First-principles data

When Be₃TeSe₂ in P3₁ is calculated with r²SCAN, the electronic permittivity by r2SCAN is 6.08.
When Zn₂BeSe₃ in Cmc2₁ is calculated with r²SCAN, the electronic permittivity by r2SCAN is 6.07.
When Rb₄CaO₃ in Cc is calculated with r²SCAN, the electronic permittivity by r2SCAN is 3.17.
When Fe₇Ga₅Al₁₉ in R3 is calculated with r²SCAN, the electronic permittivity by r2SCAN is 31.85.
We ran r²SCAN on Ag₂Ga₂Te₃Se in C2 and found that its electronic permittivity by r2SCAN is 9.43.
We ran r²SCAN on CuAlSi₂As₄ in I4̄2m and found that its electronic permittivity by r2SCAN is 13.07.
We ran r²SCAN on Mg2SnGeN4 in Pmn21 and found that its electronic permittivity by r2SCAN is 5.12.
When CdIr₂Te₄ in Fd3̄m is calculated with r²SCAN, the electronic permittivity by r2SCAN is 14.45.
When CuAu-ordered GaAlN2 in P-4m2 is calculated with r²SCAN, the electronic permittivity by r2SCAN is 4.81. In experiments on Al0.5Ga0.5N (alloy, P63mc), the electronic permittivity is 4.4 (film, in the basal plane, infrared ellipsometry).
When NaCuAl2Te4 in C2/m is calculated with r²SCAN, the electronic permittivity by r2SCAN is 6.00.
We ran r²SCAN on SrCa(O2)2 in C2/m and found that its electronic permittivity by r2SCAN is 3.17.
When MgP₈Te in P2₁/m is calculated with r²SCAN, the electronic permittivity by r2SCAN is 9.30.